Within DFT (PBEsol), a neutral rhodium vacancy in LiRhAl$_2$ [I4/mmm] (+2% biaxial strain in the (001) plane, 32-atom supercell) is found to have a density of states within about 0.4 eV of the Fermi level of 0.358 states/eV per atom.
rutile-type zirconia [P4$_2$/mnm] was studied in HSE06 hybrid DFT, where its calculated smallest direct gap equals 5.295 eV. When ZrO2 (monoclinic, P21/c) is measured, the smallest direct gap is 5.3 eV (electron energy loss spectroscopy).
HCdOCl [P63mc] was studied in HSE06 hybrid DFT, where its calculated widest gap near the Fermi level equals 4.105 eV and its calculated gap between filled and empty levels equals 4.105 eV.
the GdY$_5$ (010) surface [Amm2] (t$_{film}$ = 3.6 Å) was studied in r2SCAN meta-GGA, where its net magnetic moment equals 1.85 μB/atom.
A neutral bismuth interstitial in NiAs-type platinum monobismuthide (32 atoms per supercell) was studied in DFT-LDA, where its density of states within about 0.4 eV of the Fermi level equals 0.481 states/eV per atom.
The (100) surface of In4S5Se [C2] (19.5 Å film) was studied in vdW-DF-cx, where its electron affinity equals 5.48 eV.
A nanosheet of ordered SnPtSe$_{2.5}$S$_{1.5}$ was studied in HSE06 hybrid DFT (remark: doubtful), where its electron affinity equals 4.48 eV.
the AuGa (001) surface [Pnma] (t$_{film}$ = 9.4 Å) was studied in PET-MAD-S 1.6 (machine-learned potential), where its surface energy equals 0.89 J/m2.
the LiAg$_2$ (0001) surface [P-3m1] (t$_{film}$ = 13.7 Å) was studied in WC+SOC, where its calculated band gap equals 0.00 eV.
A germanium-on-phosphorus substitution in cubic titanium pyrophosphate [Pa-3] (1 in every 8 substituted) was studied in MACE-MPA-0 (machine-learned potential), where its substitution energy equals 3.21 eV.
PdNiSi2 [Pmn21] was studied in PET-OMat-S (machine-learned potential), where its volume equals 13.6 Å³/atom.
TiWC$_2$ [R-3m] was studied in r2SCAN meta-GGA, where its density of states within about 0.4 eV of the Fermi level equals 0.302 states/eV per atom.
Within HSE03, the sodium sulfate-V (010) surface (t$_{film}$ = 9.8 Å) is found to have a calculated band gap of 5.86 eV.
Si$_6$CSn$_5$ [Cm] was studied in r2SCAN meta-GGA, where its density of states within about 0.4 eV of the Fermi level equals 0.356 states/eV per atom.
Within DFT (PBE), the LiLaVO$_4$ (100) surface [P4/nmm] (t$_{film}$ = 5.7 Å) is found to have a net magnetic moment of 0.08 μB/atom.
A nanosheet of Hf$_2$SnS$_3$Se$_3$ [Cm] (2 layers thick) was studied in PBE+D3(BJ), where its cleavage energy equals 0.39 J/m2.
Within PET-OMAD-S+D3(BJ) (machine-learned potential), zinc-blende boron nitride is found to have a bulk modulus of 372 GPa. In experiments on it, the bulk modulus is 377 GPa (synchrotron powder diffraction in a diamond anvil cell to 66 GPa).
Within DFT (PBE), a titanium-on-zirconium substitution in ZrSeF$_2$ [P4/mmm] (1 in every 8 substituted) is found to have a substitution energy of 1.28 eV.
Within DFT (PBEsol), the InGa$_5$P$_6$ (010) surface [Cm] (t$_{film}$ = 17.5 Å) is found to have a calculated band gap of 0.93 eV.
Within PW91, the o-hafnium oxide (100) surface [Pca2$_1$] (t$_{film}$ = 7.9 Å) is found to have an electron affinity of 2.98 eV. Measurements on HfO2 (phase not stated) find an electron affinity of 2.7 eV.
Within DFT (PBEsol), Ba$_3$TaNbO$_8$ [R3m] is found to have a mean electron effective mass of 0.43 m_e.
A bismuth-on-tin substitution (next to 2 C and 2 Ge) in SnSi$_2$CGe$_2$ [P1] (1 in every 6 substituted) was studied in LAK (remark: doubtful: it includes the strain energy of another functional's geometry), where its substitution energy equals 0.22 eV.
Within PET-MAD-S 1.6 (machine-learned potential), Ca$_2$MgPdZn [Imm2] is found to have a lowest optical phonon at the zone centre (negative if imaginary) of 87.41 cm⁻¹.
Within MACE-MPA-0 (machine-learned potential), HfTaNbC$_3$ [P3m1] is found to have a bulk modulus of 331 GPa.